compound  symmetry  system  functional  remark  result  expt.
Sc5PSe4  I4/m  -  DFT-r2SCAN  -  density of states within about 0.2 eV of the Fermi level 0.467 states/eV per atom  -
L21 TiCo2Sn  -  biaxial ε∥ = +3%, (110) plane  rSCAN  -  density of states within about 0.2 eV of the Fermi level 0.224 states/eV per atom; mean Fermi velocity 4.303 10⁵ m/s; spin polarisation near the Fermi level 97.97 %; largest spin moment on one atom 1.223 μB  unstrained TiCo2Sn (Fm-3m): ordered moment 1.03 μB (for Co, Moment per Co)
HfZr2Ag  P4/mmm  -  DFT-PBEsol  -  density of states within about 0.2 eV of the Fermi level 0.782 states/eV per atom; mean Fermi velocity 2.849 10⁵ m/s  -
Mo5Ru  C2/m  -  DFT-PBEsol  -  density of states within about 0.2 eV of the Fermi level 0.803 states/eV per atom  -
Zr4CoNiGe2Si2  Cm  -  DFT-PBEsol  -  density of states within about 0.2 eV of the Fermi level 0.580 states/eV per atom  -
Ti3Te  Pm-3n  +2% uniaxial strain along [001]  DFT-PBEsol  -  density of states within about 0.2 eV of the Fermi level 1.483 states/eV per atom; energy relative to the unstrained cell 4.000 meV/atom; uniaxial stress, positive in tension 3.375 GPa  -
LaTiPt2Ge2  P-3m1  -  DFT-PBEsol  -  density of states within about 0.2 eV of the Fermi level 0.640 states/eV per atom  -
MnFe2Si  Fm-3m  +3% biaxial strain in the (001) plane, other dimensions held  DFT-HSE06  -  density of states within about 0.2 eV of the Fermi level 0.473 states/eV per atom; spin polarisation near the Fermi level -43.14 %; largest spin moment on one atom 3.475 μB  -
Sr2FeIr4Ge3  P-4m2  -1.5% [110] uniaxial strain  MGGAC  -  density of states within about 0.2 eV of the Fermi level 0.479 states/eV per atom; spin polarisation near the Fermi level -29.09 %; largest spin moment on one atom 3.260 μB  -
Y2AsBi  P4/mmm  -  DFT-r2SCAN  -  density of states within about 0.2 eV of the Fermi level 0.081 states/eV per atom  -
BaNbP2  R-3m  -  DFT-r2SCAN  -  density of states within about 0.2 eV of the Fermi level 0.612 states/eV per atom; mean Fermi velocity 3.696 10⁵ m/s  -
Fe4CoPdNi2  I4/mmm  -  DFT-r2SCAN  -  density of states within about 0.2 eV of the Fermi level 0.737 states/eV per atom; spin polarisation near the Fermi level -63.58 %; largest spin moment on one atom 2.899 μB  -
B2 CoFe  Pm-3m  -  DFT-PBEsol  -  density of states within about 0.2 eV of the Fermi level 0.825 states/eV per atom; mean Fermi velocity 3.618 10⁵ m/s; spin polarisation near the Fermi level -62.20 %; largest spin moment on one atom 2.715 μB; magnetocrystalline anisotropy (positive for an easy axis) 0.000 meV/atom; magnetocrystalline anisotropy per volume (positive for an easy axis) 0.000 MJ/m³  ordered moment 3 μB (B2, for Fe, ordered alloy, approximate value, polarised neutron diffraction); Fe0.5Co0.5 (alloy): magnetic anisotropy constant -0.0068 MJ/m³ (293 K, K1; composition in %)
Nd2Ni4AlSi3  P-4m2  -  PBEsol+SOC  -  density of states within about 0.2 eV of the Fermi level 1.628 states/eV per atom; largest spin moment on one atom 2.887 μB; largest orbital moment on one atom, in size 2.150 μB  -
MoTiSSe3  Pm  -  TM  -  density of states within about 0.2 eV of the Fermi level 0.578 states/eV per atom  -
SnGe8C  R3m  -  DFT (LDA)  doubtful: the k-mesh, or the interpolation on it, may be too coarse  density of states within about 0.2 eV of the Fermi level 0.100 states/eV per atom  -